1. CaMg2AsSb in P3m1: r²SCAN calculated smallest direct gap 1.595 eV
2. Pb3CdSSe3 in Cm: r²SCAN calculated smallest direct gap 1.248 eV
3. coesite (silica), -1% biaxial strain in the (100) plane: HSE calculated smallest direct gap 7.949 eV, median energy of the optical transitions 15.62 eV [experiment: unstrained SiO2 (P42/mnm): optical gap 8.75 eV (single crystal, 290 K, optical absorption threshold)]
4. ordered Sn0.5Ge0.5Se in No. 6, -0.75% uniaxial strain along [010]: r2SCAN+rVV10 calculated smallest direct gap 1.020 eV
5. ordered Sn0.625Ge0.375O in No. 99, +2.4% biaxial strain in the (001) plane: HSE06@PBE calculated smallest direct gap 1.976 eV
6. Mg3SeTe2 in I-4m2: HSE calculated smallest direct gap 3.020 eV
7. ClH3Sn in No. 36: TASK calculated smallest direct gap 6.496 eV
8. ordered GaTe0.25Se0.25S0.5, nanosheet, +1.5% uniaxial strain along a shortest lattice vector: GGA-PBEsol calculated smallest direct gap 1.548 eV
9. InPS in C2/m: HSE06+D3(BJ) calculated smallest direct gap 1.859 eV, hole mass (harmonic mean over directions) 0.934 m_e
10. 4H-zinc sulphide: DFT-LDA calculated smallest direct gap 1.842 eV [experiment: band gap 3.85 eV (4H)]
11. Ag3AsK3Sb in No. 160, at 6 GPa: GGA-PBEsol calculated smallest direct gap 0.653 eV
12. C2H6Zn in No. 14, at 4 GPa: rVV10 calculated smallest direct gap 4.278 eV
13. 27H-silicon carbide in No. 156, +0.5% uniaxial strain along [11-20]: HSE calculated smallest direct gap 4.065 eV, energy relative to the unstrained cell 0.395 meV/atom, uniaxial stress, positive in tension 2.454 GPa [experiment: unstrained SiC (3C, F-43m): smallest direct gap 6.0 eV (298 K)]
14. C8H20AuF6N4P in No. 12, at 2 GPa: HSE06+D3 (remark: doubtful: the k-points may have missed a band edge, or a crossing of bands) calculated smallest direct gap 4.828 eV
15. orthorhombic-I zirconium dioxide, -1.6% biaxial strain in the (001) plane: GW (G₀W₀@HSE06) calculated smallest direct gap 5.927 eV [experiment: unstrained ZrO2 (monoclinic, P21/c): smallest direct gap 5.3 eV (electron energy loss spectroscopy)]
16. AlCa2NbO6 in No. 225: revTPSS calculated smallest direct gap 2.871 eV
17. CdGa4Sb4Se in R3m, +1.6% biaxial strain in the (0001) plane: HSE calculated smallest direct gap 0.659 eV, energy relative to the unstrained cell 4.859 meV/atom, mean in-plane stress, positive in tension 1.796 GPa
18. AuAgS4 in P2/c: HSE calculated smallest direct gap 1.742 eV
19. Cu2S2SiTe in No. 44, on the lattice of Cu2GeS2Te: HSE calculated smallest direct gap 1.810 eV
20. Mg6GeO8 in Fm-3m: r²SCAN calculated smallest direct gap 5.148 eV
21. rock-salt rubidium fluoride in No. 225: GW (G₀W₀@PBE) calculated smallest direct gap 9.190 eV [experiment: band gap 10.4 eV]
22. ordered Mg0.8Zn0.2S in No. 160, +1.5% uniaxial strain along [11-20]: HSE calculated smallest direct gap 3.833 eV, energy relative to the unstrained cell 0.934 meV/atom, uniaxial stress, positive in tension 0.935 GPa
23. BiCs6SbSe6 in No. 160: TASK calculated smallest direct gap 2.643 eV
24. C6H4F4Br2P2 in No. 2: HSE06+D3 calculated smallest direct gap 3.887 eV, hole mass (harmonic mean over directions) 3.011 m_e
25. AuS3SrY in No. 12: revM11 calculated smallest direct gap 5.825 eV
26. CaCoH6Na in No. 216: vdW-DF-C09 calculated smallest direct gap 1.814 eV
27. CuC2N3 (copper(I) dicyanamide) in No. 62, at 4 GPa: HSE calculated smallest direct gap 3.804 eV
28. tetragonal palladium sulfide, -1.2% uniaxial strain along [100]: r2SCAN0 calculated smallest direct gap 1.937 eV [experiment: PdS (P42/m): band gap 1.6 eV (approximate, n-type)]
29. C20H18N4 in No. 2: GW (G₀W₀@r2SCAN) calculated smallest direct gap 3.774 eV
30. Ca2GeO4 in Ama2, on the lattice of Sr2GeO4: HSE calculated smallest direct gap 4.586 eV
31. SrZnO2 (strontium zinc oxide) in No. 166, -2% biaxial strain in the (10-10) plane: HSE calculated smallest direct gap 4.476 eV, hole mass (harmonic mean over directions) 1.320 m_e, energy relative to the unstrained cell 7.253 meV/atom, mean in-plane stress, positive in tension -2.915 GPa [experiment: SrZnO2 (Pnma): band gap 3.95 eV (nanostructure, optical absorption edge)]
32. C2H7N3O2 in P-1, at 2 GPa: r2SCAN+rVV10 calculated smallest direct gap 3.910 eV